DFT results

| formula | symmetry | case | method | remark | result | expt. |
|---|---|---|---|---|---|---|
| SiGe | Ama2 | +4.5% shear strain between [001] and [010] | PBE+rVV10L | - | calculated smallest direct gap 0.206 eV | - |
| W<sub>3</sub>Ti<sub>4</sub>MoSi<sub>8</sub> | Pm | - | MACE-MPA-0 (machine-learned potential) | doubtful: it relaxed to a cell whose proportions differ from the given one's by over 8% | energy of formation -0.4 eV/atom | - |
| Hf<sub>2</sub>Ti<sub>3</sub>CN<sub>4</sub> | C2/m | (100) plane strained biaxially by +2% | PET-OMat-S (machine-learned potential) | - | energy relative to the unstrained cell 14.19 meV/atom; mean in-plane stress, positive in tension 10.24 GPa | - |
| Bi (bismuth) | Im-3m | - | r2SCAN+D3(BJ) | - | density of states within about 0.2 eV of the Fermi level 0.612 states/eV per atom; mean Fermi velocity 14.29 10⁵ m/s | - |
| PtCu<sub>5</sub> | Pmmm | - | PET-OMat-S (machine-learned potential) | - | lowest optical phonon at the zone centre (negative if imaginary) 67.37 cm⁻¹ | - |
| NaSnN | P6<sub>3</sub>mc | - | r²SCAN | - | calculated smallest direct gap 1.809 eV | - |
| ZrCd<sub>3</sub> | I4/mmm | - | PET-OMAD-S (machine-learned potential) | - | energy of formation -0.1 eV/atom | - |
| wurtzite gallium nitride | P6<sub>3</sub>mc | - | GGA-PBEsol | without LO-TO splitting | top optical phonon 676 cm-1 | highest zone-centre phonon = 692 cm⁻¹ (300 K, inelastic x-ray scattering) |
| GeSi<sub>3</sub>O<sub>8</sub> | P3 | (11-20) plane strained biaxially by -2% | PET-OMat-S+D3(BJ) (machine-learned potential) | - | energy relative to the unstrained cell -9.098 meV/atom; mean in-plane stress, positive in tension 0.812 GPa | - |
| Bi<sub>2</sub>Al<sub>2</sub>As<sub>3</sub>Br<sub>3</sub> | - | 2D form | rVV10 | doubtful | electron affinity 4.4 eV | - |
| BaSrCr<sub>2</sub>O<sub>6</sub> | Fm-3m | (001) plane strained biaxially by +1% | GGA-PBE | - | density of states within about 0.2 eV of the Fermi level 0.743 states/eV per atom | - |
| demicheleite-(Cl) (bismuth sulfochloride) | - | - | DFT-LDA | - | volume 24 Å³/atom | volume = 25.79 Å³/atom (diffraction) |
| SnGeO<sub>2</sub> | Cm | - | rev-vdW-DF2 | - | volume 17 Å³/atom | - |
| RhCo | Pm-3m | - | MS2 | - | density of states within about 0.2 eV of the Fermi level 0.646 states/eV per atom; mean Fermi velocity 5.030 10⁵ m/s; spin polarisation near the Fermi level -67.43 %; largest spin moment on one atom 2.242 μB | - |
| WMo<sub>2</sub>S<sub>4</sub>Se<sub>2</sub> | Cm | +1.5% axial strain in the [010] direction | PET-OMat-S+D3(BJ) (machine-learned potential) | - | energy relative to the unstrained cell 2.303 meV/atom; uniaxial stress, positive in tension 2.647 GPa | - |
| CuO (cupric oxide) | - | 2D form | GGA-PBEsol | - | work function 5.0 eV | - |